| Crystal | Space group | System | experiment | Functional | Remark | Result |
|---|---|---|---|---|---|---|
| CaCN₂ | R3̄m, no. 166 | neutral C monovacancy, 52-atom simulation cell, with respect to the elemental phases | - | SevenNet-l3i5 (machine-learned potential) | - | E_f 2.2 eV |
| rhombohedral BiAlO₃(112̄0) slab | - | 5.4 Å thin film | - | DFT-PBEsol | - | EA 2.6 eV |
| zinc-blende AlAs | F-43m | (110) surface, 10.0 Å film | bulk AlAs (F-43m): smallest direct gap 3.1 eV (300 K, at Gamma) | MS2 | - | computed direct band gap 1.453 eV |
| PdTa₂N₃Br₃ | Cm, no. 8 | sheet, 1-layer slab | - | DFT (LDA) | - | cleaving energy 0.3 J m-2 |
| MoSeTe | P6₃mc, no. 186 | sheet, 2 monolayers | - | PBE+D3(BJ) | - | cleaving energy 0.7 J m-2 |
| In₂GaSbAs₂ | P3m1, no. 156 | Si-on-Ga substitution (next to 3 As and 1 Sb), substituted fraction x = 1/6 | - | DFT (r2SCAN) | doubtful: the moment doesn't fit the electron count, so bands are partly filled on this k-mesh | cell spin magnetic moment 0.556 μ_B; max. atomic spin moment m_s 0.045 μ_B |
| Sb₄SSe₃Te₂ | Cm, no. 8 | sheet, 2 monolayers | - | r2SCAN+D3(BJ) | doubtful | m_e* 0.15 m₀ |
| cubic AlP(110) slab | - | 5.8 Å thin film | bulk AlP (F-43m): band gap 2.45 eV (300 K, indirect absorption edge) | DFT (r2SCAN) | - | computed band gap E_g 0.7 eV |
| fluorite-type LaH2 | Fm-3m | (110) surface, 9.9 Å film | - | DFT-PBEsol | - | electronic density of states near the Fermi level (within about 0.2 eV) 0.327 states/eV per atom |
| Li₂AgPb intermetallic | - | (110) film, thickness ~9 Å, Na replacing the outermost Pb atoms | - | DFT-PBEsol | - | vacuum work function 2.8 eV |
| lutetium sulfide LuS | P6₃/mmc, no. 194 | (101̄0) facet, 9.4 Å thin film | - | vdW-DF2 | - | vacuum work function 3.4 eV |
| In₈Se₅S₃ | Cm, no. 8 | sheet, 1-layer slab | - | PET-OMAD-S+D3(BJ) (machine-learned potential) | - | cleaving energy 0.5 J m-2 |
| NiCuAl₂ intermetallic | P4/mmm, no. 123 | (110) facet, 10.2 Å thin film | - | WC | doubtful: it includes the strain energy of another functional's geometry | E_surf 1.4 J m-2 |
| trigonal Se | P3221 | Sb substituting for Se, 5.56% Sb | - | PBE+D3(BJ) | - | a-axis lattice constant 4.070 Å; unit-cell edge length c 5.150 Å; avg. dopant–NN distance (2 neighbors) 2.662 Å; change in average atomic volume 0.323 % |
| potassium tantalum niobium oxide K₃TaNb₂O₉ | Cm, no. 8 | N-on-O substitution (site 6 of 6), doped with 5.56% nitrogen | - | DFT-PBEsol | - | cell spin magnetic moment 1.003 μ_B; max. atomic spin moment m_s 0.416 μ_B |
| CsICl₂(101̄0) slab | R3̄m, no. 166 | 3.6 Å thin film | - | HSE06@PBE | - | computed band gap E_g 4.0 eV |
| Zn₉Te₈Cl | R3m, no. 160 | distant dopant pair | - | PBE+D4+U | doubtful: it includes the strain energy of another functional's geometry | E_int of the pair (< 0 for attraction) 0.076 eV |
| rock-salt TiN(001) slab | - | 10.4 Å thin film | TiN (Fm-3m): work function 4.5 eV | DFT (LDA) | - | vacuum work function 3.2 eV |
| magnesium cadmium selenide MgCdSe₂ | R3m, no. 160 | (112̄0) facet, 8.6 Å thin film | - | DFT (r2SCAN) | - | E_surf 0.4 J m-2 |
| TaAsP(100) slab | C2/m, no. 12 | 4.0 Å thin film | - | DFT (r2SCAN) | - | vacuum work function 5.3 eV |
| TaSiAs(100) slab | P4/nmm, no. 129 | 5.2 Å thin film | - | DFT-PBEsol | - | E_surf 2.2 J m-2 |
| MoSiC₂ | R3m, no. 160 | Bi-on-Si substitution, substituted fraction x = 1/7 | - | DFT-PBE | - | a-axis lattice constant 3.160 Å; unit-cell edge length c 17.00 Å; avg. dopant–NN distance (4 neighbors) 2.322 Å; change in average atomic volume 4.457 % |
| InB₂N₃ | P6₃/mcm, no. 193 | - | - | r2SCAN+rVV10 | doubtful: it includes the strain energy of another functional's geometry | heat of formation -0.7 eV atom⁻¹ |
| open-framework Si (Si24) | - | substitutional As atom (site 1 of 3), substituted fraction x = 1/36 | undoped Si (orthorhombic o-Si24 (CAS zeolite type), Cmcm): band gap 1.3 eV (quasidirect, approximate) | DFT-PBE | - | computed largest eigenvalue gap in the neighborhood of the Fermi level 0.340 eV; computed energy separation between the highest filled and lowest empty states 0.000 eV |